Relaxed structures from a DFT study of interstitial Co in AlN (P63mc)

They can include metastable forms, forms that only their symmetry keeps from distorting, and reference structures, such as a clean host or a free molecule. Many lattices were held, and may come from another functional.

A supercell with the defect (36 Al, 1 Co and 36 N atoms, charge -1), relaxed in r2SCAN:
73
Lattice="9.3154 0 0 4.6577 8.0673 0 0 0 9.952" pbc="T T T"
Al 3.108 1.783 0.01
Al 6.252 1.812 0.008
Al 9.279 1.812 0.009
Al 7.765 4.433 0.008
Al 6.219 7.171 0.01
Al 9.312 7.171 0.01
Co 7.765 2.686 1.59
N 3.107 1.781 1.908
N 4.629 4.496 1.897
N 10.901 4.496 1.897
N 12.423 7.132 1.897
N 6.22 7.172 1.908
N 9.311 7.172 1.908
N 6.11 1.73 1.952
N 9.421 1.73 1.952
N 7.766 4.597 1.951
Al 1.581 0.878 2.51
Al 4.634 0.878 2.51
Al 3.108 3.569 2.485
Al 4.672 6.278 2.485
Al 7.765 6.301 2.51
Al 10.859 6.278 2.485
Al 7.765 0.792 2.564
Al 6.126 3.633 2.564
Al 9.405 3.633 2.564
N 1.57 0.884 4.412
N 4.645 0.884 4.412
N 7.765 0.864 4.44
N 3.108 3.579 4.388
N 6.188 3.597 4.44
N 9.343 3.597 4.44
N 4.663 6.273 4.388
N 7.765 6.289 4.412
N 10.868 6.273 4.388
Al 3.108 1.789 4.997
Al 6.203 1.784 4.966
Al 9.327 1.784 4.966
Al 4.641 4.49 4.997
Al 7.766 4.49 4.966
Al 10.89 4.49 4.997
Al 12.423 7.145 4.997
Al 6.213 7.168 4.997
Al 9.318 7.168 4.997
N 3.108 1.793 6.889
N 6.208 1.787 6.856
N 9.323 1.787 6.856
N 4.641 4.489 6.874
N 7.765 4.484 6.856
N 10.889 4.489 6.874
N 12.423 7.146 6.874
N 6.209 7.166 6.889
N 9.322 7.166 6.889
Al 7.765 0.885 7.428
Al 6.206 3.586 7.428
Al 9.325 3.586 7.428
Al 1.549 0.896 7.478
Al 4.666 0.897 7.478
Al 3.108 3.583 7.484
Al 4.66 6.271 7.484
Al 7.765 6.265 7.478
Al 10.871 6.271 7.484
N 7.765 0.845 9.289
N 6.171 3.606 9.288
N 9.36 3.606 9.289
N 1.548 0.897 9.365
N 4.667 0.897 9.365
N 3.108 3.581 9.375
N 4.661 6.272 9.375
N 7.766 6.263 9.365
N 10.87 6.272 9.375
Al 4.664 4.477 9.947
Al 10.867 4.477 9.947
Al 12.423 7.172 9.947

A supercell with the defect (96 Al, 1 Co and 96 N atoms, charge -1), relaxed in r2SCAN:
193
Lattice="12.4205 0 0 6.2102 10.7565 0 0 0 14.928" pbc="T T T"
Al 3.095 1.791 0.009
Al 6.22 1.791 0.009
Al 9.36 1.818 0.015
Al 12.376 1.818 0.015
Al 10.868 4.43 0.015
Al 4.658 4.48 0.009
Al 6.212 7.172 0.009
Al 9.322 7.163 0.009
Al 12.414 7.163 0.009
Al 15.524 7.172 0.009
Al 7.76 9.87 0.009
Al 10.868 9.86 0.008
Al 13.976 9.869 0.009
Co 10.871 2.692 1.608
N 3.126 1.788 1.91
N 6.188 1.787 1.91
N 4.657 4.482 1.909
N 7.72 4.506 1.9
N 14.015 4.505 1.899
N 6.209 7.17 1.909
N 9.309 7.192 1.91
N 12.427 7.191 1.91
N 15.526 7.17 1.909
N 7.778 9.843 1.91
N 13.957 9.843 1.91
N 17.078 9.81 1.9
N 10.867 9.859 1.911
N 9.209 1.729 1.959
N 12.525 1.722 1.959
N 10.861 4.607 1.96
Al 1.589 0.874 2.512
Al 4.658 0.892 2.498
Al 7.727 0.875 2.511
Al 3.116 3.578 2.494
Al 6.2 3.578 2.494
Al 4.658 6.275 2.492
Al 7.764 6.287 2.494
Al 10.867 6.317 2.512
Al 13.972 6.287 2.494
Al 6.222 8.958 2.494
Al 9.319 8.965 2.498
Al 12.417 8.965 2.498
Al 15.514 8.958 2.494
Al 10.868 0.786 2.572
Al 9.22 3.64 2.571
Al 12.515 3.64 2.571
N 1.572 0.885 4.417
N 4.658 0.894 4.401
N 7.744 0.885 4.416
N 3.109 3.585 4.399
N 6.207 3.585 4.399
N 4.658 6.275 4.395
N 7.762 6.278 4.399
N 10.868 6.297 4.417
N 13.975 6.278 4.399
N 6.213 8.961 4.399
N 9.318 8.965 4.401
N 12.419 8.965 4.401
N 15.524 8.961 4.399
N 10.868 0.865 4.453
N 9.289 3.601 4.453
N 12.448 3.601 4.453
Al 3.11 1.792 4.991
Al 6.205 1.792 4.99
Al 9.305 1.787 4.975
Al 12.43 1.787 4.975
Al 4.658 4.482 4.983
Al 7.743 4.493 5.011
Al 10.868 4.493 4.975
Al 13.993 4.493 5.011
Al 6.21 7.17 4.983
Al 9.313 7.176 4.991
Al 12.423 7.176 4.991
Al 15.526 7.17 4.983
Al 17.078 9.837 5.011
Al 7.766 9.855 4.991
Al 10.868 9.86 4.988
Al 13.97 9.855 4.99
N 3.109 1.794 6.888
N 6.205 1.794 6.888
N 9.31 1.79 6.881
N 12.424 1.79 6.881
N 4.657 4.484 6.882
N 7.75 4.488 6.9
N 10.867 4.486 6.881
N 13.985 4.488 6.9
N 6.208 7.169 6.882
N 9.311 7.173 6.888
N 12.424 7.173 6.888
N 15.527 7.169 6.882
N 17.078 9.845 6.9
N 7.763 9.855 6.888
N 10.867 9.86 6.888
N 13.972 9.855 6.888
Al 1.555 0.895 7.466
Al 4.658 0.896 7.477
Al 7.761 0.895 7.467
Al 10.868 0.895 7.457
Al 3.112 3.584 7.477
Al 6.204 3.584 7.477
Al 9.314 3.586 7.457
Al 12.422 3.586 7.457
Al 4.658 6.274 7.473
Al 7.76 6.28 7.477
Al 10.868 6.277 7.466
Al 13.975 6.28 7.477
Al 6.214 8.958 7.477
Al 9.316 8.964 7.477
Al 12.42 8.964 7.477
Al 15.522 8.958 7.477
N 1.558 0.894 9.361
N 4.658 0.895 9.373
N 7.758 0.894 9.361
N 10.868 0.893 9.353
N 3.112 3.583 9.368
N 6.205 3.583 9.368
N 9.313 3.588 9.353
N 12.424 3.588 9.353
N 4.658 6.275 9.37
N 7.762 6.281 9.368
N 10.868 6.281 9.361
N 13.974 6.281 9.368
N 6.216 8.96 9.368
N 9.317 8.965 9.373
N 12.419 8.965 9.373
N 15.521 8.96 9.368
Al 9.314 1.792 9.938
Al 12.422 1.792 9.938
Al 7.759 4.484 9.945
Al 10.868 4.484 9.938
Al 13.978 4.484 9.944
Al 17.078 9.855 9.945
Al 3.105 1.791 9.962
Al 6.211 1.791 9.962
Al 4.658 4.482 9.965
Al 6.21 7.171 9.965
Al 9.317 7.171 9.962
Al 12.419 7.171 9.962
Al 15.526 7.171 9.965
Al 7.764 9.861 9.962
Al 10.868 9.86 9.965
Al 13.972 9.861 9.962
N 9.312 1.791 11.823
N 12.422 1.791 11.823
N 7.749 4.489 11.829
N 10.867 4.484 11.823
N 13.987 4.489 11.829
N 17.078 9.844 11.829
N 3.104 1.792 11.856
N 6.21 1.792 11.856
N 4.657 4.482 11.859
N 6.209 7.17 11.859
N 9.316 7.17 11.856
N 12.42 7.17 11.856
N 15.526 7.17 11.859
N 7.763 9.86 11.856
N 10.868 9.86 11.859
N 13.972 9.86 11.856
Al 10.868 0.888 12.406
Al 3.103 3.586 12.447
Al 6.213 3.586 12.447
Al 9.308 3.589 12.406
Al 12.428 3.59 12.405
Al 7.764 6.273 12.447
Al 13.972 6.272 12.447
Al 6.209 8.965 12.447
Al 15.527 8.965 12.447
Al 1.544 0.901 12.451
Al 4.658 0.897 12.452
Al 7.772 0.901 12.451
Al 4.658 6.275 12.452
Al 10.868 6.264 12.451
Al 9.315 8.963 12.452
Al 12.421 8.963 12.452
N 10.868 0.846 14.267
N 1.543 0.903 14.341
N 4.658 0.897 14.346
N 7.774 0.903 14.341
N 3.112 3.586 14.344
N 6.204 3.586 14.344
N 9.272 3.611 14.266
N 12.465 3.611 14.265
N 4.658 6.275 14.35
N 7.76 6.281 14.344
N 10.869 6.263 14.341
N 13.977 6.281 14.344
N 6.214 8.958 14.344
N 9.316 8.964 14.346
N 12.421 8.964 14.346
N 15.523 8.958 14.344
Al 7.762 4.482 14.922
Al 13.974 4.482 14.921
Al 17.078 9.859 14.922

A supercell with the defect (36 Al, 1 Co and 36 N atoms, charge -1), relaxed in HSE06 with r2SCAN's correction to the forces for the k-mesh:
73
Lattice="9.3133 0 0 4.6567 8.0656 0 0 0 9.9491" pbc="T T T"
Al 3.105 1.785 0.009
Al 6.242 1.811 0.008
Al 9.28 1.81 0.008
Al 7.761 4.443 0.008
Al 6.215 7.172 0.009
Al 9.308 7.173 0.009
Co 7.761 2.688 1.587
N 6.101 1.73 1.945
N 9.416 1.731 1.945
N 3.102 1.781 1.907
N 4.625 4.495 1.898
N 10.892 4.495 1.898
N 7.76 4.599 1.945
N 12.415 7.134 1.898
N 6.213 7.171 1.907
N 9.304 7.171 1.907
Al 1.577 0.881 2.507
Al 4.631 0.881 2.507
Al 3.104 3.571 2.484
Al 4.667 6.279 2.484
Al 7.761 6.302 2.507
Al 10.854 6.279 2.484
Al 7.761 0.802 2.559
Al 6.128 3.631 2.56
Al 9.395 3.631 2.56
N 1.569 0.889 4.41
N 4.644 0.889 4.41
N 7.763 0.869 4.438
N 3.107 3.584 4.387
N 6.187 3.601 4.438
N 9.341 3.601 4.438
N 4.661 6.276 4.387
N 7.764 6.292 4.41
N 10.866 6.276 4.387
Al 3.105 1.792 4.994
Al 6.2 1.787 4.963
Al 9.322 1.787 4.964
Al 4.638 4.492 4.995
Al 7.761 4.491 4.964
Al 10.885 4.491 4.996
Al 12.418 7.148 4.995
Al 6.209 7.169 4.994
Al 9.314 7.169 4.994
N 3.102 1.794 6.886
N 6.202 1.787 6.854
N 9.315 1.787 6.855
N 4.636 4.488 6.873
N 7.759 4.483 6.855
N 10.881 4.488 6.874
N 12.415 7.145 6.873
N 6.203 7.164 6.886
N 9.315 7.164 6.886
Al 7.761 0.888 7.428
Al 6.202 3.588 7.429
Al 9.319 3.587 7.429
Al 1.547 0.898 7.474
Al 4.662 0.899 7.474
Al 3.104 3.585 7.482
Al 4.656 6.272 7.482
Al 7.761 6.266 7.474
Al 10.866 6.272 7.482
N 7.763 0.853 9.29
N 6.173 3.608 9.291
N 9.354 3.608 9.291
N 1.55 0.9 9.36
N 4.664 0.901 9.36
N 3.107 3.585 9.373
N 4.66 6.275 9.373
N 7.764 6.269 9.36
N 10.867 6.275 9.373
Al 4.661 4.478 9.946
Al 10.861 4.478 9.946
Al 12.418 7.174 9.945

A supercell with the defect (36 Al, 1 Co and 36 N atoms, charge -1), relaxed in PBEsol with r2SCAN's correction to the forces for the k-mesh:
73
Lattice="9.3391 0 0 4.6695 8.0879 0 0 0 9.9644" pbc="T T T"
Al 3.113 1.791 0.009
Al 6.259 1.817 0.004
Al 9.306 1.816 0.003
Al 7.783 4.455 0.003
Al 6.232 7.192 0.009
Al 9.334 7.193 0.009
Co 7.784 2.697 1.589
N 3.11 1.785 1.909
N 4.634 4.51 1.898
N 10.925 4.509 1.899
N 12.449 7.148 1.899
N 6.232 7.191 1.91
N 9.328 7.191 1.91
N 6.131 1.74 1.954
N 9.428 1.737 1.953
N 7.778 4.599 1.952
Al 1.578 0.885 2.51
Al 4.647 0.885 2.51
Al 3.113 3.579 2.487
Al 4.682 6.298 2.486
Al 7.782 6.315 2.51
Al 10.883 6.297 2.487
Al 7.782 0.791 2.571
Al 6.134 3.648 2.571
Al 9.431 3.647 2.571
N 1.574 0.892 4.417
N 4.657 0.892 4.416
N 3.116 3.594 4.393
N 4.675 6.294 4.393
N 7.786 6.31 4.416
N 10.896 6.294 4.393
N 7.785 0.87 4.452
N 6.203 3.612 4.451
N 9.368 3.611 4.451
Al 3.113 1.797 5.001
Al 6.216 1.792 4.97
Al 9.349 1.791 4.97
Al 4.649 4.506 5.004
Al 7.783 4.505 4.97
Al 10.917 4.505 5.004
Al 6.226 7.189 5
Al 9.34 7.189 5
Al 12.452 7.164 5.004
N 3.11 1.799 6.898
N 6.218 1.792 6.865
N 9.341 1.791 6.865
N 4.647 4.502 6.885
N 7.78 4.496 6.865
N 10.913 4.502 6.885
N 6.22 7.184 6.897
N 9.34 7.184 6.898
N 12.449 7.164 6.885
Al 7.782 0.89 7.435
Al 6.219 3.598 7.435
Al 9.346 3.598 7.435
Al 1.551 0.901 7.484
Al 4.674 0.901 7.484
Al 3.113 3.594 7.494
Al 4.669 6.29 7.494
Al 7.782 6.284 7.484
Al 10.896 6.29 7.494
N 7.785 0.856 9.303
N 6.19 3.619 9.303
N 9.381 3.619 9.302
N 1.553 0.904 9.375
N 4.678 0.904 9.376
N 3.116 3.595 9.389
N 4.674 6.293 9.389
N 7.786 6.286 9.375
N 10.897 6.293 9.389
Al 4.674 4.491 9.959
Al 10.891 4.491 9.959
Al 12.452 7.194 9.959
